DFT results

crystal; space group; system; expt.; functional; remark; result
AcCl3 (actinium chloride); P63/m, no. 176; -; volume 28.74 Å³/atom (diffraction); r²SCAN; -; mean atomic volume 29.4 Å^3/atom
Mo2ScNaO8; C2/c, no. 15; -; -; r²SCAN; -; mean atomic volume 15.7 Å^3/atom
orthorhombic dicalcium silicide; -; (210) slab; -; r2SCAN+rVV10; -; surface energy per unit area 0.92 J/m²
Hf2Nb2C3; P4/mmm; -; -; r²SCAN; -; calculated VBM–CBM gap 0.00 eV
SrSn; Cmcm; -; volume 33.92 Å³/atom (diffraction); PBE; -; mean atomic volume 35.3 Å^3/atom
Zn3LaP3; Pnma, no. 62; -; -; r2SCAN+rVV10; -; "D_calc 5.26 g/cc; energy above the lowest-energy combination of other phases -53 meV/atom; crystal binding energy relative to isolated atoms 3.60 eV atom⁻¹"
ordered Ni2Ge0.5Si0.5; Pnma, no. 62; C interstitial; -; r²SCAN; -; "interstitial carbon binding energy -2.93 eV; excess volume of the cell with one added C atom over the pristine cell 7.8 Å3; change in total cell magnetisation on addition of one carbon atom 0.00 μB"
BaMgPt; Pnma; (101) surface; -; r²SCAN; -; surface energy per unit area 0.50 J/m²
NbC on nitride planes Al·Al·Al·Al·Al·Al·Al·Al·Al·Al·Al on GaN at +0% strain, In in channel plane 4; -; -; -; our DFT code (LDA); planes in order from the GaN; "areal carrier density 21.5 10¹²/cm²; barrier height (mean) 2.15 eV; buckling height of the least buckled nitride plane 0.55 Å; depth of the channel electron gas 7.48 Å; intersubband energy separation ΔE 1.01 eV"
CAN-type SiO2 at 365 K and 3 bar; -; Xe alone; -; our DFT code (rVV10); -; "Q_st 38.8 kJ/mol; barrier to diffusion through the crystal 0.0987 RT; log10 of the Henry adsorption constant in mmol/(g bar) 1.72"
Cd2P3Cl; C2/c, no. 15; -; Cd2P3Cl (Cc): volume 22.13 Å³/atom (diffraction); r2SCAN+rVV10; -; mean atomic volume 22.2 Å^3/atom
CAN-type AlPO4 at 350 K and 2.5 bar; -; 10% SF6 in N2; -; VASP (PBE-D3); -; adsorbent selectivity 209